PET-OMat-S (machine-learned potential) run on tetragonal sodium gallium selenide NaGaSe2 (space group I4/mcm) finished: elastic stiffness c44 = 9.35 GPa, ν_H = 0.335
r²SCAN run on hexagonal yttrium vanadium oxide YVO3 (space group P6_3/mmc) finished: near-Fermi-level density of states (DOS, window half-width ≈ 0.2 eV) = 0.304 states/eV per atom, spin polarization near E_F = 99.07 %, maximum site-projected spin moment = 1.860 Bohr magnetons; vs observed: YVO3 (low-temperature perovskite phase (below 75 K), Pnma): ordered moment 1.72 μB (single crystal, for V, neutron diffraction magnetic refinement)
GGA-PBEsol run on hcp Ru (space group P63/mmc), at 7.5 GPa finished: volume per atom = 13.0 Å³ per atom; vs observed: Ru (P63/mmc) at ambient pressure: volume 13.55 Å³/atom (diffraction)
GGA-PBEsol run on orthorhombic silver aluminum oxide (space group Pna2_1), under biaxial strain of -2.4% in the (010) plane (remark: doubtful) finished: static ε_r = 9.4